[DFT (PBEsol)] ordered Zr0.5Hf0.5Zn2 [F-43m]: Poisson's ratio (Hill average) = 0.281, longitudinal speed of sound in a polycrystal = 4.705 km/s, transverse speed of sound in a polycrystal = 2.598 km/s, elastic Debye temperature = 342.6 K
[DFT (PBEsol)] Zr2ZnAl [Cmmm]: Poisson's ratio (Hill average) = 0.310, longitudinal speed of sound in a polycrystal = 5.281 km/s, transverse speed of sound in a polycrystal = 2.770 km/s, elastic Debye temperature = 350.2 K
[HSE06 hybrid DFT] HfPd4Au [F-43m]: Poisson's ratio (Hill average) = 0.347, longitudinal speed of sound in a polycrystal = 4.365 km/s, transverse speed of sound in a polycrystal = 2.113 km/s, elastic Debye temperature = 278.3 K
[DFT (PBEsol)] HfPdCu4 [F-43m]: Poisson's ratio (Hill average) = 0.325, longitudinal speed of sound in a polycrystal = 4.915 km/s, transverse speed of sound in a polycrystal = 2.502 km/s, elastic Debye temperature = 354.1 K
[DFT (PBEsol)] Sc7In [Fm-3m]: Poisson's ratio (Hill average) = 0.275, longitudinal speed of sound in a polycrystal = 5.170 km/s, transverse speed of sound in a polycrystal = 2.881 km/s, elastic Debye temperature = 335.2 K
[DFT (PBEsol)] Ba2ZrGeO6 [Fm-3m]: Poisson's ratio (Hill average) = 0.249, longitudinal speed of sound in a polycrystal = 6.764 km/s, transverse speed of sound in a polycrystal = 3.909 km/s, elastic Debye temperature = 547.7 K
[r2SCAN meta-GGA] Cr3Si-type Nb3Sb: Poisson's ratio (Hill average) = 0.290, longitudinal speed of sound in a polycrystal = 5.760 km/s, transverse speed of sound in a polycrystal = 3.132 km/s, elastic Debye temperature = 394.1 K [measured: Debye temperature 345 K (by calorimetry)]
[DFT (PBEsol)] MoCu2Al [P2/m]: Poisson's ratio (Hill average) = 0.381, longitudinal speed of sound in a polycrystal = 5.419 km/s, transverse speed of sound in a polycrystal = 2.377 km/s, elastic Debye temperature = 336.5 K
[DFT (PBEsol)] ordered W0.375Mo0.625 [Im-3m]: Poisson's ratio (Hill average) = 0.299, longitudinal speed of sound in a polycrystal = 5.914 km/s, transverse speed of sound in a polycrystal = 3.167 km/s, elastic Debye temperature = 422.5 K
[HISS+SOC] MgPd2Cu [Fm-3m]: Poisson's ratio (Hill average) = 0.290, longitudinal speed of sound in a polycrystal = 4.840 km/s, transverse speed of sound in a polycrystal = 2.631 km/s, elastic Debye temperature = 358.9 K
[DFT (PBEsol)] SiN2 [Pa-3]: Poisson's ratio (Hill average) = 0.116, longitudinal speed of sound in a polycrystal = 13.77 km/s, transverse speed of sound in a polycrystal = 9.074 km/s, elastic Debye temperature = 1524 K
[HSE06 hybrid DFT] Zr3TiO [Pm-3m]: Poisson's ratio (Hill average) = 0.246, longitudinal speed of sound in a polycrystal = 6.405 km/s, transverse speed of sound in a polycrystal = 3.715 km/s, elastic Debye temperature = 470.1 K
[DFT (PBEsol)] YInF6 [Fm-3m]: Poisson's ratio (Hill average) = 0.330
[DFT (PBEsol)] KBaTa2O6 [Fm-3m]: Poisson's ratio (Hill average) = 0.259, longitudinal speed of sound in a polycrystal = 6.632 km/s, transverse speed of sound in a polycrystal = 3.782 km/s, elastic Debye temperature = 531.1 K